DFT results

When the lanthanum silver silicide La2AgSi (space group Pmmm) is calculated with MACE-MPA-0 (machine-learned potential) (remark: doubtful: it relaxed to a cell whose proportions differ from the given one's by over 8%), the average volume per atom is 27.0 A^3/atom. We ran PET-OMat-S (machine-learned potential) on intermetallic LuAu4In (space group Cmmm) and found that its average volume per atom is 19.7 A^3/atom. When La6As2SbBi3 (space group C2/m) (pressurized to 6 GPa) is calculated with PBEsol, the average volume per atom is 29.9 A^3/atom. When the potassium sodium titanium telluride K2Na2TiTe4 (space group C222) is calculated with HISS, the average volume per atom is 42.1 A^3/atom. We ran SCAN+rVV10 on the titanium ruthenium germanide TiRuGe (space group P6_3/mmc) and found that its average volume per atom is 14.2 A^3/atom. We ran SevenNet-l3i5 (machine-learned potential) on BaCuTe2 (space group I-4m2) and found that its average volume per atom is 30.7 A^3/atom. We ran r2SCAN+D4 on the cesium thallium fluoride Cs4TlF5 (space group I4) and found that its average volume per atom is 25.8 A^3/atom. When NaLi2AlF6 (space group R-3) is calculated with PET-MAD-S 1.6+D3(BJ) (machine-learned potential), the average volume per atom is 10.2 A^3/atom. When IrAsS (space group Pca21) is calculated with PBEsol, the average volume per atom is 16.0 A^3/atom. We ran HSE12s on intermetallic ScPt2Zn (space group I4/mmm) and found that its average volume per atom is 15.7 A^3/atom. We ran BLYP on intermetallic VMo7 (space group P4/mmm) and found that its average volume per atom is 16.1 A^3/atom. When the calcium magnesium nitride CaMg2N2 (space group P-3m1) is calculated with WC, the average volume per atom is 13.2 A^3/atom. When β-Al2TiO5 (space group Cmcm) (-2.4% uniaxial strain along [010]) is calculated with MACE-MPA-0 (machine-learned potential), the average volume per atom is 10.4 A^3/atom. When the magnesium tin oxide MgSnO3 (space group P2_1/m) (-3% isotropic strain within the (001) plane) is calculated with r2SCAN+D3(BJ), the average volume per atom is 13.0 A^3/atom. We ran BLYP+D3 on stannite SnCdCu2Se4 (space group I-42m) and found that its average volume per atom is 24.9 A^3/atom. In the lab, it shows a volume of 24.26 Å³/atom (diffraction). We ran BEEF-vdW on ZnGaSn (space group Fmmm) and found that its average volume per atom is 22.3 A^3/atom. When Ca4Pd4MgZn (space group C2/m) is calculated with PBEsol, the average volume per atom is 21.4 A^3/atom. When Sn2Pb2S3Se (space group R-3m) is calculated with PET-OMAD-S (machine-learned potential), the average volume per atom is 25.4 A^3/atom. When B2 GaCo is calculated with PET-OMat-S (machine-learned potential), the average volume per atom is 12.0 A^3/atom. In experiments on GaCo (Pm-3m), the volume is 11.98 Å³/atom (diffraction). When the yttrium silver selenide YAgSe2 (space group P2/m) is calculated with MACE-MPA-0 (machine-learned potential), the average volume per atom is 27.1 A^3/atom. When Zr6CuSi2 (space group P-62m) is calculated with optB88-vdW, the average volume per atom is 19.6 A^3/atom. We ran HSE06 on the magnesium mercury zinc sulfide Mg2Hg2ZnS5 (space group R3m) and found that its average volume per atom is 23.4 A^3/atom. We ran CHGNet 0.3.0 (machine-learned potential) on SbFeO3 (space group Pm) (remark: not the ground state) and found that its average volume per atom is 13.9 A^3/atom. We ran PBEsol on Ti2NbGe2Si4 (space group C222) and found that its average volume per atom is 14.5 A^3/atom. When beta-BeO (-1% isotropic strain within the (110) plane) is calculated with r2SCAN+rVV10, the average volume per atom is 7.0 A^3/atom. Experiment gives unstrained BeO (P42/mnm) a volume of 6.97 Å³/atom (diffraction). We ran PET-OMAD-S (machine-learned potential) on Ti3Ir2Pt (space group P4/mmm) (-2.4% biaxial strain in the (001) plane) and found that its average volume per atom is 14.4 A^3/atom. We ran rSCAN on CsRb2I3 (space group P-3m1) and found that its average volume per atom is 53.6 A^3/atom. When anti-ThCr2Si2-type BiEr2O2 is calculated with PET-OMat-S (machine-learned potential), the average volume per atom is 20.0 A^3/atom. When In2Al2N3As (space group Cmm2) is calculated with PBEsol, the average volume per atom is 15.3 A^3/atom. When hexagonal WC (space group P-6m2) (+3% biaxial strain in the (11-20) plane) is calculated with r2SCAN+SOC, the average volume per atom is 10.9 A^3/atom. Experiment gives unstrained WC (P-6m2) a volume of 10.38 Å³/atom (300 K, diffraction). When the tantalum indium boride Ta3InB (space group Pm-3m) is calculated with HSE06, the average volume per atom is 16.8 A^3/atom. When ZnSnSSe (space group R-3m) is calculated with HSE03, the average volume per atom is 21.7 A^3/atom.